First-principles data

With DFT (r2SCAN), we obtain for BeAl₄B₂O₁₀ (#2) a magnetization M of 0.00 μB/atom.

With r2SCAN+D4, we obtain for CuTe (P3m1) an E_f of -0.04 eV/atom. As measured, CuTe (Pmmn) has a formation enthalpy of -23.19 kJ/mol (powder, 298 K, high-speed emf).

Calculations on RbHf4N5 (R-3m) with r2SCAN+rVV10 yield a shear modulus of 107 GPa and a Young modulus of 270 GPa.

With hybrid DFT (HSE06), we obtain for Cs₂KNbF₆ (#139) a calculated min. direct gap of 2.24 eV.

Calculations on AgBiTe₂ (silver bismuth telluride) (#166) with r2SCAN+rVV10 yield a density of 8.18 g/cm^3, an E_coh of 2.87 eV/atom and a density of states at the Fermi level of 0.036 per eV per atom. In experiments on AgBiTe2 (phase not stated), the density is 8.14 g/cm³ (X-ray density).

With r2SCAN+rVV10, we obtain for the AcCuAs₂ (1 1 2) surface (#11) a surface formation energy of 1.00 J m-2.

Calculations on Ba3NTe (P63/mmc) with DFT (r2SCAN) yield a calculated bandgap energy of 0.00 eV.

Calculations on SrSc2Os (Cmcm) with DFT (r2SCAN) yield a mean atomic volume of 30.6 Å³ per atom.

Calculations on Na2Si3O7 (Cmc21) with DFT (r2SCAN) yield a K0 of 58 GPa.

Calculations on the Zn₂BPN₄ (2 1 3) surface (#82) with DFT (r2SCAN) (remark: may be polar) yield a surface formation energy of 2.16 J m-2.

Calculations on the (0001) surface of LaThB4C2 (R-3m) with DFT-PBEsol yield an E_vac − EF of 2.35 eV.

Calculations on Zr₆Pd₁₆Al₇ (#225) with DFT (LDA) yield an E_f of -0.89 eV/atom.

Calculations on PtZnGe (#216) with r2SCAN+rVV10 yield a mean atomic volume of 17.1 Å³ per atom.

Calculations on the SrLaCuTiO₆ (4 1 1) surface (#13) with DFT (r2SCAN) yield a surface formation energy of 1.31 J m-2.

Calculations on the CsScHf₃N₅ (0 0 1) surface (#12) with r2SCAN+rVV10 yield an E_vac − EF of 2.39 eV.

Calculations on the Mn₂AlO₆ (1 2 0) surface (#60) with DFT (r2SCAN) yield a surface formation energy of 1.32 J m-2.